| Crystal | Symmetry | Case | measured | Method | Calculated band gap [eV] |
|---|---|---|---|---|---|
| LaPd$_{2}$Ge$_{2}$(100) surface | I4/mmm, no. 139 | t$_{film}$ = 4.3 Å | bulk LaPd2Ge2 (I4/mmm): band gap 0 eV (a metal, no gap) | DFT-PBE | 0.00 |
| β1-NiZn(110) surface | - | t$_{film}$ = 9.4 Å | - | WC | 0.00 |
| trirutile-type MgTa$_{2}$O$_{6}$(100) surface | - | t$_{film}$ = 4.7 Å | bulk MgTa2O6 (P42/mnm): band gap 4.28 eV (absorption edge in optical transmission) | HSE06@PBE | 5.33 |
| Zn$_{5}$Se$_{4}$Te(100) surface | I$\bar{4}$m2, no. 119 | t$_{film}$ = 4.1 Å | - | HSEsol | 2.92 |
| Al8AsP3Sb4 | R3m | - | - | DFT-HSE06 | 1.08 |
| beta-Si$_{3}$N$_{4}$(0001) surface | - | t$_{film}$ = 7.3 Å | bulk Si3N4 (amorphous): band gap 5.0 eV (stoichiometric) | HSE06@PBE | 3.34 |
| 2H-SiC(11$\bar{2}$0) surface | - | hydrogen-terminated film, 4.6 Å thick | bulk SiC (2H, P63mc): band gap 3.2 eV | HSE06@PBE | 4.70 |
| ScInN$_{2}$ | - | (010) film, ~8 Å thick ({110} of the parent cubic lattice), outermost Sc replaced by Ga | - | DFT-PBEsol | 0.00 |
| PtGa$_{4}$(110) surface | Ccce, no. 68 | t$_{film}$ = 10.1 Å | - | DFT-PBEsol | 0.00 |
| In$_{2}$GaP$_{3}$ | I$\bar{4}$m2, no. 119 | - | - | DFT-r2SCAN | 1.29 |
| SnSiC$_{2}$(11$\bar{2}$0) surface | R3m, no. 160 | t$_{film}$ = 6.7 Å | - | HSE06@PBE | 1.08 |
| In$_{4}$GaAlN$_{6}$(010) surface | Cm, no. 8 | t$_{film}$ = 15.3 Å | - | DFT-r2SCAN | 0.98 |